At the DFT-PBE level, orthorhombic Tb3NiGe2 in Pnma shows a formation energy of -0.79 eV per atom. According to GFN1-xTB (tight binding), Ga2AlAs3 in C2221 has a bulk modulus of 59 GPa. According to DFT-PBEsol, tetragonal ordered Hf0.25Zr0.75S2 in P-4m2 (remark: doubtful: it includes the strain energy of another functional's geometry) has a formation energy of -1.50 eV per atom. According to hybrid DFT (HSE06), tetragonal K2OsCl5Br in I4mm has a computed band gap of 0.00 eV. According to DFT-PBEsol, monoclinic In3Li5O4 in C2/m has a volume of 14.6 Å³ per atom. At the DFT-PBE level, monoclinic AlIn2Ga3N6 in Cm (+1% uniaxial strain parallel to [100]) shows a longest distance from Ga to its first shell of neighbours of 2.046 Å and a mean transverse strain of -0.253 %. According to EAM (force field), rhombohedral AlCu in R-3m ((0001) in-plane biaxial strain of -1%) has an energy relative to the unstrained cell of 2.879 meV/atom and a mean in-plane stress, positive in tension of -3.631 GPa. At the DFT (r2SCAN) level, monoclinic SnSiGe in Cm ((100) in-plane biaxial strain of -0.8%) shows a volume of 25.2 Å³ per atom. At the EAM (force field) level, L10 FeNi in P4/mmm ((001) in-plane biaxial strain of +1%) (remark: without LO-TO splitting) shows a highest zone-center phonon frequency of 518 cm⁻¹. According to HSE06@PBE, orthorhombic ordered ZnS0.5Se0.5 in Pmn2_1 ((010) in-plane biaxial strain of +0.8%) has a computed smallest direct gap of 2.602 eV. According to rev-vdW-DF2, hexagonal gallium arsenide in P6_3/mmc has a lowest optical phonon at the zone centre (negative if imaginary) of -126.2 cm⁻¹. According to PET-OMat-S (machine-learned potential), orthorhombic CdMg3S2Se2 in Cmm2 has a volume of 25.7 Å³ per atom. At the DFT (r2SCAN) level, orthorhombic Lu3NiO6 in Cmc2_1 shows a net magnetic moment of 0.30 μB per atom. At the BLYP level, trigonal HfNb2V3N6 in P3m1 shows a density of states within about 0.4 eV of the Fermi level of 0.392 states/eV per atom. At the DFT-PBE level, orthorhombic CoAuIn2 in Cmmm ((100) in-plane biaxial strain of +2%) (remark: doubtful) shows a net magnetic moment of 0.29 μB per atom. According to LDA (VWN), TiWPtCu in P4mm has a computed band gap of 0.00 eV. At the DFT-PBE level, tetragonal TiNiCuCd in P4mm shows a formation energy of -0.18 eV per atom. According to DFT (r2SCAN), Pt3Pd3GeSi2 in P-62m (+3.6% biaxial strain in the (0001) plane) has a lattice constant a of 6.680 Å, a lattice constant c of 3.493 Å, a density of 12.71 g/cm³, a mean distance to the nearest neighbour of 2.480 Å, a shortest distance from Pd to its first shell of neighbours of 2.580 Å and a longest distance from Pd to its first shell of neighbours of 2.903 Å. At the GW (G0W0 from PBE) level, cubic barium chloride shows a computed smallest direct gap of 7.884 eV. As measured, LaScO3 (Pnma) has a density of 5.786 g/cm³ (perovskite, from unit-cell volume) and a = 5.791, b = 8.095, c = 5.68 Å (diffraction, on the paper's own axes). At the DFT-PBE level, orthorhombic lanthanum scandate in Pnma shows a density of 5.672 g/cm³, a mean distance to the nearest neighbour of 2.172 Å, a lattice constant a of 5.843 Å, a lattice constant b of 8.151 Å, a lattice constant c of 5.700 Å and a mean distance from the Sc site to its 6 nearest neighbours of 2.126 Å. At the DFT (LDA) level, monoclinic ordered AlAs0.875Sb0.125 in Pm shows a hole mass (harmonic mean over directions) of 0.277 m_e. At the DFT (r2SCAN) level, trigonal Pb6Se5Te in P3m1 shows an elastic constant C44 of 10.86 GPa. According to SevenNet-0 (machine-learned potential), an isolated sheet of ZrSSe (in-plane εxx = εyy = +2%) (remark: without LO-TO splitting) has a highest zone-center phonon frequency of 298 cm⁻¹. As measured, unstrained NaCl (NaCl structure, Fm-3m) has a band gap of 8.5 eV (approximate value). According to MS2, sodium chloride (+2% uniaxial strain parallel to [001]) has a computed smallest direct gap of 5.893 eV.